[revPBE] triclinic Ga2Al5As7 (P1, #1), neutral Ga vacancy defect, 28-atom supercell: calculated widest gap near the Fermi level = 1.364 eV, calculated gap between filled and empty levels = 0.000 eV
[r²SCAN] polar orthorhombic HfO2 (Pca2_1, #29): calculated widest gap near the Fermi level = 4.941 eV, calculated gap between filled and empty levels = 4.941 eV [expt.: HfO2 (phase not stated): band gap 5.9 eV]
[r2SCAN+D3(BJ)] tetragonal LuSH (P4/nmm, #129), neutral H self-interstitial, 24-atom supercell: calculated widest gap near the Fermi level = 0.732 eV, calculated gap between filled and empty levels = 0.000 eV
[PBE+D3(BJ)] AlN, substitutional Sn on the Al site, 1 in every 24 substituted: calculated widest gap near the Fermi level = 3.083 eV, calculated gap between filled and empty levels = 0.000 eV [expt.: undoped AlN (wurtzite, P63mc): band gap 6.2 eV (300 K, direct)]
[HSE06@PBE] high-temperature clinoenstatite (MgSiO3): calculated widest gap near the Fermi level = 6.591 eV, calculated gap between filled and empty levels = 6.591 eV [expt.: MgSiO3 (enstatite, Pbca): band gap 8.8 eV (300 K, normal-incidence specular reflectance)]
[PBEsol] InGaS3 (R32), neutral Ga-on-In antisite, 30-atom cell (remark: doubtful: the k-points may have missed a band edge, or a crossing of bands): calculated widest gap near the Fermi level = 0.315 eV, calculated gap between filled and empty levels = 0.315 eV [expt.: undoped InGaS3 (P61): band gap 2.73 eV (imaging spectroscopic ellipsometry)]
[PBE0] monoclinic Al5P3As2 (Cm, #8), neutral As vacancy defect (site 2 of 2), 30-atom supercell: calculated widest gap near the Fermi level = 0.742 eV, calculated gap between filled and empty levels = 0.000 eV, largest spin moment on one atom = 0.088 μB
[PBE+D3(BJ)] monoclinic Hf3SSe5 (Cm, #8): calculated widest gap near the Fermi level = 0.359 eV, calculated gap between filled and empty levels = 0.359 eV
[vdW-DF-C09] 2H-SiC, neutral H interstitial, 48-atom supercell: calculated widest gap near the Fermi level = 1.368 eV, calculated gap between filled and empty levels = 0.176 eV [expt.: undoped SiC (2H, P63mc): band gap 3.2 eV]
[LDA] trigonal Zn4S3Se (P3m1, #156), neutral S vacancy defect (site 3 of 3), 32-atom supercell: calculated widest gap near the Fermi level = 0.922 eV, calculated gap between filled and empty levels = 0.922 eV
[HSE06] CdI2, Ga substituting for Cd in a sheet, 1 in 12: calculated widest gap near the Fermi level = 1.329 eV, calculated gap between filled and empty levels = 0.807 eV, net spin moment of the cell = 1 μB, largest spin moment on one atom = 0.333 μB
[rev-vdW-DF2] BN (P-6m2): calculated widest gap near the Fermi level = 4.294 eV, calculated gap between filled and empty levels = 4.294 eV [expt.: optical gap 6.04 eV (deep-UV cryogenic micro-photoluminescence of the exciton)]
[vdW-DF] monoclinic MgZnO2 (Pm, #6): calculated widest gap near the Fermi level = 2.101 eV, calculated gap between filled and empty levels = 2.101 eV [expt.: Mg0.5Zn0.5O (alloy): band gap 4.5 eV (film, metastable solid solution)]
[HSE06@PBE] rhombohedral NaLiTa2O6 (R3, #146), neutral Na on the Li site, 40-atom supercell (remark: doubtful): calculated widest gap near the Fermi level = 5.063 eV
[revTPSS] rhombohedral K5Cl3Br2 (R-3m, #166): calculated widest gap near the Fermi level = 5.081 eV, calculated gap between filled and empty levels = 5.081 eV
[PBE] thortveitite-type In2Ge2O7 (C2/m), N substituting for O (site 2 of 3), 14.3% N: calculated widest gap near the Fermi level = 0.608 eV, calculated gap between filled and empty levels = 0.608 eV [expt.: undoped In2Ge2O7 (C2/m): band gap 4.43 eV]
[PW91] rhombohedral Nb2MnCoSb2 (R3m, #160): calculated widest gap near the Fermi level = 0.266 eV, calculated gap between filled and empty levels = 0.266 eV
[PW91] rhombohedral KPt2Se3 (R-3m, #166), substitutional Ir on the Pt site (6-fold site), 1 in every 8 substituted: calculated widest gap near the Fermi level = 0.902 eV, calculated gap between filled and empty levels = 0.000 eV
[r²SCAN] rhombohedral Mg6ZnS7 (R-3m, #166): calculated widest gap near the Fermi level = 2.418 eV, calculated gap between filled and empty levels = 2.418 eV
[PBE0] orthorhombic MgLa2GeO6 (Pmm2, #25), neutral O vacancy defect (site 1 of 5), 30-atom supercell: calculated widest gap near the Fermi level = 4.870 eV, calculated gap between filled and empty levels = 4.870 eV
[r²SCAN] Cd4Se2STe (Pmm2), P substituting for Se, 25% P: calculated widest gap near the Fermi level = 0.869 eV, calculated gap between filled and empty levels = 0.000 eV
[LDA] trigonal WMo3Se6Te2 (P3m1, #156), neutral Te on the Se site (site 3 of 6), 36-atom supercell: calculated widest gap near the Fermi level = 0.580 eV, calculated gap between filled and empty levels = 0.580 eV
[HSE06@PBE] rhombohedral Hf3Si3N8 (R3, #146), neutral Si on the Hf site, 28-atom supercell: calculated widest gap near the Fermi level = 3.752 eV, calculated gap between filled and empty levels = 3.752 eV
[HSE06@PBE] tetragonal Li4SrSe2I2 (P4/mmm, #123): calculated widest gap near the Fermi level = 3.100 eV, calculated gap between filled and empty levels = 3.100 eV
[PBE] rhombohedral Sr2Hf7O16 (R-3, #148), substitutional Nb on the Hf site (6-fold site), 1 in every 7 substituted (remark: doubtful): calculated widest gap near the Fermi level = 3.600 eV, calculated gap between filled and empty levels = 0.293 eV
[PBE] quartz (SiO2) (P3_121, #152): calculated widest gap near the Fermi level = 5.707 eV, calculated gap between filled and empty levels = 5.707 eV [expt.: band gap 9.0 eV (quartz, approximate)]
[LDA] hexagonal SnSSe (P6_3mc, #186), neutral S on the Se site, +1.6% biaxial epitaxial strain on (0001) (ordered-phase indexing), 24-atom simulation cell: calculated widest gap near the Fermi level = 0.310 eV, calculated gap between filled and empty levels = 0.310 eV [expt.: SnSSe (alloy, P-3m1): band gap 1.59 eV (nanostructure, diffuse reflectance)]
[GFN1-xTB (tight binding)] GeSi2 (Cm): calculated widest gap near the Fermi level = 0.295 eV, calculated gap between filled and empty levels = 0.295 eV
[HSEsol] willemite-II Si3N4 (I-43d), Ce substituting for Si, 1 in 24: calculated widest gap near the Fermi level = 3.115 eV, calculated gap between filled and empty levels = 3.115 eV [expt.: undoped Si3N4 (Fd-3m): band gap 5.05 eV]
[r²SCAN] monoclinic Cd2MgZnS3Te (Pm, #6), neutral Cd on the Zn site, 32-atom supercell: calculated widest gap near the Fermi level = 1.565 eV, calculated gap between filled and empty levels = 1.565 eV
[PBEsol] CdInAlO4 (Imma): calculated widest gap near the Fermi level = 1.461 eV, calculated gap between filled and empty levels = 1.461 eV
[r²SCAN] monoclinic MgCdZn2O4 (Pm, #6), substitutional Au on the Zn site (site 1 of 2), 1 in every 8 substituted (remark: doubtful): calculated widest gap near the Fermi level = 0.517 eV